Calculated properties

SnSi7C8 (space group F-43m) by r²SCAN → volume 11 Å³/atom
C3Hf2Ti (space group I4/mmm, #139) by r2SCAN+rVV10 → volume 12 Å³/atom
GeSi3C3Sn (space group P3m1) by r²SCAN → volume 14 Å³/atom
AgAsFe (space group P4/nmm, #129) by PBEsol → volume 15 Å³/atom
sinoite (disilicon dinitride oxide) by PBEsol → volume 12 Å³/atom; vs lab value: volume = 11.82 Å³/atom (diffraction)
CoCu2Ni (space group Pmmm, #47) by EAM (force field) → volume 11 Å³/atom
CuO2Sc (space group C2/m, #12) by MACE-MPA-0+D3(BJ) (machine-learned potential) → volume 13 Å³/atom; vs lab value: CuO2Sc (P63/mmc): volume = 12.78 Å³/atom (200 K, diffraction)
Cu3Sn (space group Pmmn, #59) by PBE → volume 15 Å³/atom; vs lab value: volume = 14.05 Å³/atom (diffraction)
Cd2S4TeZn3 (space group R3m, #160) by PBE → volume 24 Å³/atom
BaSi (space group Cmcm) by PBEsol → volume 30 Å³/atom; vs lab value: volume = 30.97 Å³/atom (diffraction)
Ge3Ir4Ni4Si5 (space group Pm, #6) by PET-OMat-S (machine-learned potential) → volume 14 Å³/atom
FeNi (space group R-3m, #166) by MACE-MPA-0 (machine-learned potential) → volume 11 Å³/atom; vs lab value: FeNi (P4/mmm): volume = 11.49 Å³/atom (diffraction)